Simulation summary

We ran DFT-r2SCAN on ReFeSi [P3m1] and found that its largest atomic magnetic moment is 2.66 Bohr magnetons, its magnetisation μ0M is 0.00 T, its absolute spin polarisation at the Fermi level is 0.00 % and its energy advantage of parallel spin alignment over the best alternative arrangement is -42 meV per magnetic atom.
We ran r2SCAN+rVV10 on arsenopyrite-type RuSbS and found that its incompressibility is 148 GPa.
Experiment gives NbBO4 (I41/amd) a volume of 8.81 Å³/atom (diffraction). When zircon-type NbBO₄ is calculated with DFT-PBEsol, the atomic volume is 8.8 A^3/atom.
When TaIrZn [Cmcm] is calculated with DFT-r2SCAN, the atomic volume is 15.1 A^3/atom.
When CaCu5-type LaCu₅ is calculated with r2SCAN, from the Fermi surface, the average plasma frequency ωp is 5.09 eV.
When Ba₂PBr [R3̄m] is calculated with DFT-HSE06, the calculated bandgap energy is 1.88 eV.
We ran DFT-r2SCAN on Cu₂CdSnTe₃S (010) [Cm] (remark: on (010), next to Cu) and found that its r2SCAN H₂* dissociation barrier is 0.84 eV, its r2SCAN activation energy for H₂ dissociation from the gas phase is 0.764 eV and its DFT-r2SCAN transition-state energy for bond cleavage in H₂ is 0.76 eV.
We ran DFT-r2SCAN on Ca₄ZnO₅ [I4] and found that its incompressibility is 117 GPa.
We ran DFT-r2SCAN on MgCu₂Ge₂ (114) [I4/mmm] and found that its work function Φ is 4.52 eV.
We ran DFT-HSE06 on Cu₂MgSnTe₄ [I4̄2m] (carriers: electrons) and found that its HSE06 conduction-band effective mass in the light-mass direction is 0.19 m_0, its largest principal electron effective mass (HSE06) is 0.19 m_0, its assured DOS mass md* for electrons from HSE06 is 0.13 m_0, its Nv*K* (electrons, HSE06) is 1, its assured electron Fermi-surface complexity factor Nv*K* at the HSE06 level is 0.9 and its smallest HSE06 direct gap between the first and second conduction bands near the band edge is 1.23 eV.
We ran DFT-r2SCAN on TaWB [Cmcm] and found that its density ρ is 16.12 g/cm^3, its formation energy with respect to competing phases is 204 meV atom⁻¹, its crystal binding energy relative to isolated atoms is 7.78 eV/atom and its electronic density of states at the Fermi level N(EF) is 0.22 per eV per atom.
We ran DFT-r2SCAN on Mn₂FeGe₃ [P3] and found that its largest atomic magnetic moment is 3.13 Bohr magnetons, its magnetisation μ0M is 0.00 T, its absolute spin polarisation at the Fermi level is 0.00 % and its energy advantage of parallel spin alignment over the best alternative arrangement is -6 meV per magnetic atom.